First-principles data

Task: estimate the r2SCAN+U result for CrRhO$_4$ [P2$_1$/c].
Answer: μ_Cr 1.94 μ_B and μ_Rh -0.49 μ_B

Task: estimate the r2SCAN+U result for Cs$_3$Ca$_2$PuCl$_9$ [P$\bar{3}$m1].
Answer: net magnetization 0.14 T

Q: What does r2SCAN give for Zr$_5$Si$_4$ [P6$_3$/mcm]?
A: The nearest-neighbour Zr–Si distance is 2.63 Å and the Zr–Zr nearest-neighbor distance is 2.83 Å.

Q: What does r2SCAN give for LiBaGdO$_3$ [Cmcm]?
A: The E_above_hull is 0.0 meV atom⁻¹, the E$_{coh}$ per atom is 5.68 eV/atom and the volumetric mass density is 6.42 g/cm³.

Task: estimate the r2SCAN result for Co$_{10}$GaB$_3$ [Fm$\bar{3}$m].
Answer: Co 3d electron count per atom (filled states) 7.8, band center ε_3d − E$_F$ of occupied Co states -2.60 eV, Ga 4s electron count per atom (filled states) 1.2, band center ε_4s − E$_F$ of occupied Ga states -7.60 eV, Ga 4p electron count per atom (filled states) 2.6 and band center ε_4p − E$_F$ of occupied Ga states -4.10 eV

Q: What does r2SCAN give for Sc2AgIn [P4/mmm]?
A: The formation energy is -0.41 eV/atom.

Q: What does r2SCAN+rVV10 give for C$_4$H$_{11}$NO$_2$ [P2$_1$/c]?
A: The V/N is 7.4 A^3/atom.
When it is measured, the volume is 7.95 Å³/atom (200 K, diffraction).

Task: estimate the r2SCAN result for HgCd$_3$O$_4$ [Pmn2$_1$].
Answer: optical dielectric constant (real part, 633 nm) 4.1 and absorptive part ε$_2$ of the complex permittivity for 633 nm light 2.5

Q: What does r2SCAN shifted to the HSE06 gap give for K$_3$CePu$_2$O$_9$ [Cm]?
A: The static refractive index n(0) is 2.20, the high-frequency relative permittivity is 4.85, the n(589 nm) is 2.68, the long-wavelength Δn is 0.148, the birefringence Δn at 589 nm is 0.769 and the direct absorption edge (α = 1 μm⁻¹) is 2.17 eV.

Task: estimate the r2SCAN result for spodiosite-type Ca$_2$(PO$_4$)Cl.
Answer: m$_e$*[100] 0.54 m₀, electron effective mass m$_e$* along the b direction 0.54 m₀ and electron effective mass along the c axis 0.66 m₀

Q: What does r2SCAN+rVV10 give for CeYC$_2$Br$_2$ [Cm]?
A: The electronic density of states at the Fermi level N(E$_F$) is 0.39 per eV per atom.

Task: estimate the r2SCAN result for Y$_2$Rh$_5$B$_4$ [Fmmm].
Answer: EFG tensor eigenvalue V$_{zz}$ for Y 7.38 ×10²¹ V/m², EFG asymmetry parameter η at the Y site 0.90, EFG tensor eigenvalue V$_{zz}$ for B 0.74 ×10²¹ V/m², EFG asymmetry parameter η at the B site 0.78, magnitude of C$_Q$(B) 0.730 MHz and highest B NQR frequency 0.400 MHz